First-principles data

crystal & symmetry & system & experiment & method & remark & result \\
\hline
InAsSSe3 & P1 & - & - & PET-MAD-S 1.6 (machine-learned potential) & - & arithmetic mean of the Voigt and Reuss shear moduli 10.05 GPa; isotropic Young's modulus in the Voigt–Reuss–Hill (VRH) scheme 25.32 GPa; νH 0.260; longitudinal wave velocity of the polycrystalline aggregate 2.662 km s⁻¹; aggregate shear-wave velocity VS 1.517 km s⁻¹; Debye temperature from elastic wave velocities 163.3 K \\
CsGaSe2 & C2/c, #15 & at 1.5 GPa & - & DFT-r2SCAN & - & lowest zone-center optical phonon frequency (negative if imaginary) 33.56 cm⁻¹; mean high-frequency relative permittivity 4.325; long-wavelength refractive index n∞ averaged over polarisation directions 2.080 \\
TaNbCo6Al4 & I4/mmm, #139 & (001) in-plane biaxial strain of -2.25% & - & DFT-r2SCAN & without LO-TO splitting & highest optical phonon frequency at Γ 437 cm⁻¹ \\
Na2LaScSeS3 & Pm, #6 & (010) in-plane biaxial strain of +2% & - & DFT-HSE06 & - & calculated band gap Eg 2.84 eV \\
CsZnI3 & Cmc21 & - & - & DFT (LDA) & - & Debye temperature from elastic wave velocities 113.7 K \\
NiCuAl2 & Cm & - & - & DFT-PBEsol & - & average DOS within approximately ±0.2 eV of the Fermi level 0.234 states/eV per atom; mean magnitude of the group velocity on the Fermi surface 8.261 10⁵ m/s; arithmetic mean of the Voigt and Reuss shear moduli 65.65 GPa; isotropic Young's modulus in the Voigt–Reuss–Hill (VRH) scheme 171.5 GPa; direction-averaged ωp 6.138 eV; direction-averaged ρλ 12.02 10⁻¹⁶ Ω m² \\
ZnCN2 & R-3m, #166 & - & - & TASK & - & effective mass of electrons 0.68 m_0 \\
HfScTa4 & F-43m, #216 & - & - & DFT-HSE06 & - & V/N 20.3 Å³ per atom \\
LaRuNiP2 & I-4m2, #119 & - & - & DFT-PBEsol & - & bulk modulus 123 GPa \\
CsHTe & P21/m & - & - & DFT-PBEsol & - & calculated band gap Eg 2.37 eV \\
Al4NPAs2 & P-42m, #111 & (001) in-plane biaxial strain of -2% & - & PET-MAD-S 1.6 (machine-learned potential) & - & strain energy 7.250 meV atom⁻¹; average in-plane stress (σxx + σyy)/2 (tensile > 0) -3.213 GPa \\
NaAgC2 & P4/mmm, #123 & - & highest zone-centre phonon 1965 cm⁻¹ (powder, Raman) & DFT-PBEsol & without LO-TO splitting & highest optical phonon frequency at Γ 2000 cm⁻¹ \\